According to PBEsol, ordered Ge0.5Si0.5O2 in P-6m2 (at 8 gigapascals) (remark: doubtful) has a hole mass (harmonic mean over directions) of 1.762 m_e.
According to LDA, SnGe4SeTe4 in Cm has a hole mass (harmonic mean over directions) of 0.231 m_e.
According to PBEsol, Sn2HfTiO6 in Amm2 (+2.4% uniaxial strain along [001], other dimensions held) has a hole mass (harmonic mean over directions) of 0.509 m_e, an energy relative to the unstrained cell of 2.930 meV/atom and a uniaxial stress, positive in tension of 3.267 GPa.
According to PBEsol, β-quartz SiO2 (+3% axial strain along [0001] at fixed cross-section) (remark: doubtful) has a hole mass (harmonic mean over directions) of 2.557 m_e.
At the rSCAN level, a 2D sheet of ZrSn3S8 shows a hole mass (harmonic mean over directions) of 0.392 m_e.
At the LDA level, WMoSe2Te2 in P3m1 (-0.75% [11-20] uniaxial strain) shows a hole mass (harmonic mean over directions) of 1.198 m_e.
At the LDA level, CsNiI3 in P63/mmc shows a hole mass (harmonic mean over directions) of 2.982 m_e and a largest spin moment on one atom of 1.180 μB.
According to PBE, Cd6SeSTe4 in P3 (-1.2% [1-100] uniaxial strain) has a hole mass (harmonic mean over directions) of 0.162 m_e.
According to PBE+D3(BJ), SnGe4SiN8 in Pm (remark: doubtful) has a hole mass (harmonic mean over directions) of 8.117 m_e.
At the LDA level, YGaInN3 in P3m1 (remark: doubtful) shows a hole mass (harmonic mean over directions) of 0.662 m_e.
According to PBEsol, wurtzite ZnSe (biaxial ε_∥ = -1.5%, (0001) plane) has a hole mass (harmonic mean over directions) of 0.259 m_e, an energy relative to the unstrained cell of 4.577 meV/atom and a mean in-plane stress, positive in tension of -2.073 GPa. Measurements on unstrained ZnSe (zincblende, F-43m) find a hole mass of 0.6 m_e (300 K).
At the PBE+D3(BJ) level, ordered SnS1.5Se0.5 in Pm (biaxial ε_∥ = +2%, (100) plane) shows a hole mass (harmonic mean over directions) of 0.553 m_e, an energy relative to the unstrained cell of 7.365 meV/atom and a mean in-plane stress, positive in tension of 2.534 GPa.
At the r2SCAN+rVV10+SOC level, KYF2I2 in R3m (remark: doubtful: the gap is so narrow that the bands may be inverted) shows a hole mass (harmonic mean over directions) of 0.701 m_e.
According to LDA, CO2 in P6222 (remark: doubtful) has a hole mass (harmonic mean over directions) of 1.633 m_e.
At the LDA level, Ge2Sc2Te5 in P-3m1 shows a hole mass (harmonic mean over directions) of 0.778 m_e, a shear modulus (Hill average) of 24.97 GPa, a Young's modulus (Hill average) of 62.17 GPa, an elastic constant C11 of 88.90 GPa and an elastic constant C12 of 22.10 GPa.
At the PBE level, YScO3 in P2/m (biaxial ε_∥ = -0.5%, (001) plane) shows a hole mass (harmonic mean over directions) of 0.910 m_e, an energy relative to the unstrained cell of 0.305 meV/atom and a mean in-plane stress, positive in tension of -0.607 GPa.
At the PBEsol level, rutile SnO2 in P42/mnm (biaxial ε_∥ = +1.5%, (001) plane) shows a hole mass (harmonic mean over directions) of 1.428 m_e.
At the r2SCAN level, Al4P3N in P-43m shows a hole mass (harmonic mean over directions) of 0.417 m_e, a shear modulus (Hill average) of 63.20 GPa, a Young's modulus (Hill average) of 158.9 GPa, an elastic constant C11 of 167.1 GPa and an elastic constant C12 of 79.97 GPa.
At the r2SCAN level, BaSrZr2O6 in Amm2 (remark: doubtful) shows a hole mass (harmonic mean over directions) of 1.302 m_e.
At the GFN1-xTB (tight binding) level, ordered MoS1.5Se0.5 in P3m1 (-3% axial strain along [0001] at fixed cross-section) (remark: doubtful: it relaxed to a cell whose proportions differ from the given one's by over 8%) shows a hole mass (harmonic mean over directions) of 1.026 m_e, an energy relative to the unstrained cell of 4.921 meV/atom and a uniaxial stress, positive in tension of -3.120 GPa.
According to PBE+D3(BJ), ordered In0.5Al0.5Se in Cm has a hole mass (harmonic mean over directions) of 0.337 m_e.
At the PBEsol level, Li8PbO6 in R-3 (-2% biaxial strain in the (11-20) plane) (remark: doubtful) shows a hole mass (harmonic mean over directions) of 1.415 m_e.
At the PBEsol level, GaAlB2N4 in Amm2 (+1% [100] uniaxial strain) shows a hole mass (harmonic mean over directions) of 0.616 m_e, an energy relative to the unstrained cell of 1.115 meV/atom and a uniaxial stress, positive in tension of 4.627 GPa.
At the PBEsol level, CdTe in P63mc shows a hole mass (harmonic mean over directions) of 0.143 m_e. Experimentally, CdTe (F-43m) has a hole mass of 0.72 mₑ (of the heavy hole).
At the PBEsol level, K2PtC2 in P-3m1 (biaxial ε_∥ = -1%, (0001) plane) (remark: doubtful: the differences between the cells may be largely numerical noise or rounding) shows a hole mass (harmonic mean over directions) of 0.467 m_e.
According to r2SCAN, Mg2Cd3ZnTe6 in C222 (+1% axial strain along [100] at fixed cross-section) has a hole mass (harmonic mean over directions) of 0.365 m_e, an energy relative to the unstrained cell of 0.445 meV/atom and a uniaxial stress, positive in tension of 0.534 GPa.
According to optB86b-vdW, a sheet of Hf2ZrS2Se4 (+2.25% uniaxial strain in its plane, at right angles to a shortest lattice vector) has a hole mass (harmonic mean over directions) of 0.205 m_e.
According to LAK, HfWO5 in I4mm (at 3 gigapascals) (remark: doubtful) has a hole mass (harmonic mean over directions) of 1.585 m_e.
At the PBE level, Ga2Al2SnO8 in C2/m (+3% axial strain along [001] at fixed cross-section) shows a hole mass (harmonic mean over directions) of 2.803 m_e, an energy relative to the unstrained cell of 8.652 meV/atom and a uniaxial stress, positive in tension of 8.385 GPa.
According to LAK, InGa2BN4 in P3m1 (at 12 GPa) has a hole mass (harmonic mean over directions) of 0.668 m_e.
According to LDA, Mg3ZnS4 in C2/m (+2.4% biaxial strain in the (010) plane, other dimensions held) has a hole mass (harmonic mean over directions) of 0.688 m_e.
According to PBE, LiBi2NbO6 in Pm (+3% (010) biaxial strain, out-of-plane dimension fixed) has a hole mass (harmonic mean over directions) of 2.817 m_e.